Calculated properties

Crystal & Symmetry & System & lab value & Theory & Remark & Result \\
\hline
marcasite-type ruthenium diarsenide & - & on the r2SCAN structure & - & PBEsol-1/2 & - & theoretical lowest direct bandgap 0.77 eV \\
A15 triniobium tin & - & - & bulk modulus 154 GPa (300 K) & r2SCAN, Reuss's bound at 300 K & - & bulk modulus 166 GPa \\
alpha-niobium dioxide & - & - & a = 13.71, c = 5.985 Å (tetragonal, distorted rutile superstructure, X-ray diffraction) & HSE06 & - & cell length a 13.711 Å; length of lattice vector c 5.938 Å \\
GdVO4 & I41/amd & - & - & LAK & - & rigidity modulus μ of the isotropic aggregate 50.5 GPa; orientation-averaged Young's modulus 135 GPa; isotropic Poisson ratio ν 0.332; elastic stiffness constant C$_{11}$ 242 GPa; elastic stiffness constant C$_{12}$ 45.8 GPa; elastic stiffness constant C$_{13}$ 85.3 GPa \\
InCl3 & C2/m & - & a = 6.415, b = 11.09, c = 6.292 Å (229.99 K, X-ray diffraction, on the paper's own axes) & revTPSS & - & cell length a 6.530 Å; cell parameter along the b axis 11.308 Å; length of lattice vector c 7.727 Å; angle between the a and c axes 105.50 degrees \\
Cs$_4$GeP$_4$Se$_{12}$ & Pca2$_1$ & on the r2SCAN+rVV10 structure & - & r2SCAN0 & - & theoretical lowest direct bandgap 2.98 eV \\
strontium ferrite & P6$_3$/mmc & - & saturation moment per atom 0.644 μB (M-type hexagonal ferrite (magnetoplumbite), 0 K) & PBE0 & - & net spin moment 0.6 μB per atom \\
wulfenite (lead(II) molybdate) & I4$_1$/a & - & a = 5.42, c = 12.1 Å (wulfenite) & BEEF-vdW & - & cell length a 5.540 Å; length of lattice vector c 12.447 Å \\
Ba5In4Te4S7 & Imm2 & - & band gap 2.13 eV (optical absorption edge) & vdW-DF3-opt2 & - & theoretical bandgap energy 1.2 eV \\
tetragonal cesium superoxide & I4/mmm & - & formation enthalpy -286 kJ/mol (298 K, Kubaschewski thermochemical tables) & GGA-PBE & - & ΔH$_f$ -0.9 eV per atom \\
zircon-type europium vanadate & - & - & - & r2SCAN+rVV10 & - & cohesive energy 6.15 eV per atom \\
Rh$_2$Si & Pnma & - & - & BEEF-vdW & - & spin magnetic moment μ$_S$ on the rhodium atom 0.00 μ_B \\
Ru2TiGe & Fm-3m & - & - & MS2 & - & volume per atom 14 Å^3/atom \\
Ni3Ti-type Pd$_3$Ti & - & - & a = 5.489, c = 8.964 Å (DO24) & r2SCAN0 & - & cell length a 5.473 Å; length of lattice vector c 8.930 Å \\
aragonite CaCO3 & Pnma & - & - & HSE06 & - & theoretical lowest direct bandgap 6.27 eV \\
Ag4V2O7 & Pbca & - & - & BLYP & it relaxed far from the starting structure & volume per atom 19 Å^3/atom \\
ferric oxychloride & Pmmn & - & a = 3.79 Å (on the paper's own axes) & GGA-PBE & - & cell length a 3.376 Å; cell parameter along the b axis 3.698 Å; length of lattice vector c 8.831 Å \\
Ba2YTaO6 & Fm-3m & - & - & B3LYP & - & electronic dielectric constant 4.02 \\
cerium tritelluride & Cmcm & - & b = 26.02 Å (single crystal, X-ray diffraction, on the paper's own axes) & LAK & - & cell length a 4.486 Å; cell parameter along the b axis 27.585 Å; length of lattice vector c 4.454 Å \\
gallium(III) chloride & C2/m & - & volume 29.31 Å³/atom (diffraction) & RPBE & it relaxed far from the starting structure & volume per atom 46 Å^3/atom \\
alpha-quartz germania & - & - & a = 4.99, c = 5.65 Å (α, quartz type (C8)) & PBE0 & - & cell length a 5.064 Å; length of lattice vector c 5.698 Å \\
scheelite-type SrMoO4 & I41/a & - & formation enthalpy -370 kcal/mol (298 K) & rev-vdW-DF2 & - & ΔH$_f$ -2.7 eV per atom \\
Co2B & I4/mcm & - & - & r2SCANh & - & ΔH$_f$ -0.1 eV per atom \\
CsLaO$_{12}$P$_4$ & P2$_1$ & - & - & GGA-PBEsol & - & cell length a 7.240 Å; cell parameter along the b axis 9.323 Å; length of lattice vector c 8.871 Å; angle between the a and c axes 99.25 degrees \\